Computed values

- monoclinic Ga7N2P3As2 (Cm): GFN1-xTB (tight binding) bulk modulus K 69 GPa
- rhombohedral Al4HfZrC5 (R3m), uniaxial [11-20] strain of +0.75%: MACE-MPA-0 (machine-learned potential) elastic strain energy 0.609 meV atom⁻¹, stress along the uniaxial loading direction (positive for tension) 2.131 GPa
- trigonal Sn8C7Ge (P3m1), +0.8% (0001) biaxial strain: rev-vdW-DF2 out-of-plane strain ε⊥ for the (0001) orientation -0.336 %
- tetragonal TlInSe2: optB88-vdW computed direct band gap 0.688 eV [experiment: smallest direct gap = 1.36 eV (TlSe type, single crystal, forbidden direct transition fit, optical absorption)]
- monoclinic MgCdCo4O6 (Cm): CHGNet 0.3.0 (machine-learned potential) (remark: not the ground state) bulk modulus K 88 GPa
- cubic AgCd (Fd-3m): DFT-LDA average volume per atom 17.4 Å³/atom [experiment: AgCd (Pm-3m): volume = 18.46 Å³/atom (diffraction)]
- WMoS2Te2, sheet, +2% biaxial strain in its plane: GGA-PBEsol VBM depth below vacuum 5.18 eV
- AlN, -0.5% (10-10) biaxial strain: MS2 directional harmonic mean hole mass ⟨1/mh*⟩⁻¹ 0.651 mₑ
- tetragonal RbH8InN4 (P4/n), +1.5% (001) biaxial strain: r²SCAN (remark: doubtful) directional harmonic mean hole mass ⟨1/mh*⟩⁻¹ 3.158 mₑ
- PtZrTaNbS8 (P2/m): PBE+D3(BJ) average volume per atom 19.4 Å³/atom
- ScBi2FeO6 (R3), +2.25% biaxial strain in the (0001) plane, other dimensions held: GGA-PBEsol (remark: not the ground state) magnetic moment per atom 0.50 μB per atom
- BiP6 (C2/m), +1% uniaxial strain along [001]: GGA-PBEsol lattice parameter along the a axis 10.72 Å, b lattice parameter 3.472 Å, unit-cell edge length c 8.561 Å, crystallographic density Dx 5.061 g/cm³, average nearest-neighbour interatomic distance 2.357 Å, shortest P–X distance (X in the first shell) 2.236 Å